Compound	Space group	System	Theory	Remark	Result	experiment
LuVO3 perovskite	-	-	DFT (PBEsol)	-	net magnetization 0.40 μB per atom	-
Zr4NbCN4	R3m, No. 160	-	r2SCAN meta-GGA	-	density 7.288 g/cc; mean nearest-neighbour distance 2.274 Å; unit cell dimension a 3.240 Å; c 39.53 Å; average of the 6 shortest interatomic distances from the Zr site 2.300 Å	-
C6N4	P21/c	at 4 GPa	HSE03	-	computed band gap 2.56 eV	-
beta-PbO	Pbcm	+1.6% uniaxial strain along [001]	CAM-B3LYP	-	computed band gap 5.87 eV	unstrained PbO (Pbcm): band gap = 2.7 eV (at an unstated temperature)
RbMgAuTe2	Cmme	-	vdW-DF3-opt2	-	mean atomic volume 33.4 Å³ per atom	-
V3Cr2C2N3	R3m, No. 160	-	MACE-MPA-0 (machine-learned potential)	without LO-TO splitting	top zone-centre optical mode 625 1/cm	-
Ti5NbC2As2	Amm2, No. 38	-	TM	-	D(E) averaged from about 0.2 eV below to about 0.2 eV above E_F 0.416 states/eV per atom	-
CdHgS2	Pna21, No. 33	+1.5% (001) biaxial strain	HSE06 hybrid DFT	-	unit cell dimension a 7.349 Å; lattice constant b 8.479 Å; c 6.720 Å; density 5.982 g/cc; mean nearest-neighbour distance 2.566 Å; minimum first-shell distance around Hg 2.576 Å	-
NbSeS	R-3m, No. 166	-	rMS-RPBEl	-	D(E) averaged from about 0.2 eV below to about 0.2 eV above E_F 0.617 states/eV per atom	-
MgIrAgIn	P-42m, No. 111	-	r2SCAN meta-GGA	-	D(E) averaged from about 0.4 eV below to about 0.4 eV above E_F 0.334 states/eV per atom	-
BaPdSiGe2	I4mm, No. 107	+1.5% (001) biaxial strain	DFT (PBEsol)	-	D(E) averaged from about 0.2 eV below to about 0.2 eV above E_F 0.383 states/eV per atom; strain energy 3.936 meV atom⁻¹; mean biaxial stress (tension positive) 2.076 GPa	-
Li2PbCrO4	I-42m	-	HSE06 hybrid DFT	-	largest local magnetic moment (spin contribution) 1.652 μB	-